Calculations on Ir4Co6AgRh in Fmm2 with PBEsol yield an avg. distance from Rh to its 12 NNs of 2.612 Å.
With r2SCAN, we obtain for substitutional nickel on the palladium site (site 1 of 4) in PtPd₉Zn₂ in No. 123 (1 in 36) an a of 3.878 Å, a length of lattice vector c of 11.65 Å, a ⟨d_NN⟩ (dopant site, 12-fold coordination) of 2.728 Å and a per-atom volume change ΔV/V_0 of -0.374 %.
Calculations on the (001) MnCo₄Ge₆ surface in No. 121 (4.3 Å film) with HISS yield a magnetic moment of 0.76 μ_B/atom.
With HISS, we obtain for the (010) Ca₂PtP surface in No. 38 (6.4 Å film) a work function of 3.54 eV.
Calculations on Co3Ni3Cu10 in Cmmm with rMS-RPBEl yield a N(E) within ~0.4 eV of E_F of 0.646 states/eV per atom, an electron spin polarization in an energy window around E_F of -51.31 % and a maximum local spin moment of 1.974 μB.
Calculations on a neutral molybdenum monovacancy in TiMo₂Ge₆ in No. 21 (36-atom cell, from the pure elements) with HSE06 (remark: doubtful: it includes the strain energy of another functional's geometry) yield a ΔE_f of 2.17 eV.
Calculations on the (001) ScAg₂Zn surface in No. 63 (4.6 Å film) with PET-OMat-S (machine-learned potential) yield a surface energy of 0.94 J m⁻².
In experiments on YAlO3 (P63/mmc), the volume is 12.34 Å³/atom (diffraction). Calculations on yttrium orthoaluminate (YAlO₃) in No. 62 with r2SCAN yield a volume per atom of 10.2 Å3/atom.